DFT results

Task: estimate the HSE result for the lead mercury sulfide Pb4HgS5 (I4).
Answer: volume 25.8 Å³ per atom

Measurements on unstrained Li2RhGa (F-43m) find a volume of 13.72 Å³/atom (diffraction).
Task: estimate the GGA-PBEsol result for Li2RhGa intermetallic (F-43m) (+2.4% (001) biaxial strain).
Answer: volume 13.4 Å³ per atom

Q: What does r²SCAN give for YNi2C2 (Fddd)?
A: The volume is 11.4 Å³ per atom.

Task: estimate the r²SCAN result for Ti4FeAl5 (P4/mmm).
Answer: volume 15.2 Å³ per atom

Q: What does SevenNet-l3i5 (machine-learned potential) give for ordered PuSe0.25S0.75 (Pm-3m) (+1.6% (001) biaxial strain)?
A: The volume is 23.4 Å³ per atom.

Q: What does EAM (force field) give for Pt3Ni5 intermetallic (P4/mmm)?
A: The volume is 12.0 Å³ per atom.

Task: estimate the r²SCAN result for thortveitite-type scandium pyrogermanate.
Answer: volume 12.6 Å³ per atom

Q: What does GGA-PBEsol give for Ag5Zn2 (P-1)?
A: The volume is 15.9 Å³ per atom.

Q: What does GGA-PBEsol give for Pd2CuSn intermetallic (P4/mmm)?
A: The volume is 15.1 Å³ per atom.

Task: estimate the r²SCAN result for WV4 intermetallic (I4/m).
Answer: volume 13.8 Å³ per atom

Task: estimate the SevenNet-l3i5 (machine-learned potential) result for Pb4CdS3Se2 (R3m) (-0.75% (11-20) biaxial strain).
Answer: volume 26.7 Å³ per atom

Q: What does PET-OMat-S (machine-learned potential) give for HfSi3C4 (Amm2) (Imm2 chemical order, 42% hetero-pairs)?
A: The volume is 11.9 Å³ per atom.